DFT results

According to r²SCAN, InSiS3 (No. 162) has a formation energy from the elements of -0.73 eV atom⁻¹.

According to r²SCAN, the (121) facet of Nb2C (No. 60) has a workfunction of 4.37 eV.

According to GGA-PBEsol, Tm3Sb (No. 86) has an incompressibility of 65 GPa.

According to r²SCAN+rVV10, Y4TeS2 (No. 166) has a hyperbolic bandwidth of 0.00 eV, a C*ab of 20, a color coordinate L* of 73, a red–green coordinate a* of -1, a b* value of 20 and a lowest of the three principal plasma energies of 1.06 eV.

According to r²SCAN, Sc4SrO6 (No. 63) has an incompressibility of 159 GPa.

At the r²SCAN level, SmVO4 (I41/amd) shows a maximum directional lattice thermal conductivity at 300 K from the Boltzmann transport equation with r2SCAN of 10.43 W m-1 K-1.

At the r²SCAN level, Ga9Ru3Dy2 (No. 63) shows a formation energy from the elements of -0.59 eV atom⁻¹.

At the Boltzmann equation in r²SCAN+rVV10 level, Cu2BaSe2 (No. 62) shows a relative coherence contribution to the lattice thermal conductivity at 300 K (BTE, r2SCAN) of 23.00 %, a κL anisotropy (max/min) at 300 K from the r²SCAN phonon BTE of 1.34, a smallest eigenvalue of the κL tensor at 300 K (r2SCAN-BTE) of 0.75 W m-1 K-1, an average phonon broadening relative to mode frequency at 300 K from the BTE with the r2SCAN functional of 6.80 % and a r2SCAN BTE lattice thermal conductivity at 300 K, averaged over x, y and z of 0.86 W m-1 K-1. In experiments on it, the thermal conductivity is 0.68 W/(m K) (polycrystal, 94% dense, 295 K, laser flash).

At the r²SCAN level, the (301) facet of InCu8 (No. 139) shows a workfunction of 4.72 eV.

According to r²SCAN, Ca5Ge2Bi (No. 140) (remark: the magnetic order is undecided) has a largest atomic magnetic moment of 0.06 μB, a magnetisation μ0M of 0.05 T and an abs(P(EF)) of 32 %.

According to AMSET without the carriers' screening of phonons (r²SCAN's bands fitted to HSE06's, with spin-orbit coupling), zinc-blende AlP (No. 216) has a ratio of POP to total scattering rate for electrons in the pristine crystal at T = 600 K of 87 %, a ratio of the maximum n-type power factor along the best axis to the worst-axis power factor at the same carrier concentration (AMSET, 600 K) of 1.0, a (S²σ)_max along the best-performing axis (n-type, T = 600 K, AMSET) of 21.8 μW/(cm K²), a σ (AMSET, ne = 10¹⁹ cm⁻³, T = 600 K) of 107 S/cm and an AMSET carrier mobility at an n-type doping level of 10¹⁹ cm⁻³ and T = 600 K of 67 cm² V⁻¹ s⁻¹.

According to HSE, chalcopyrite CdSiAs2 has a calculated direct gap Eg^dir of 1.44 eV. In experiments on it, the band gap is 1.55 eV (chalcopyrite, at Γ).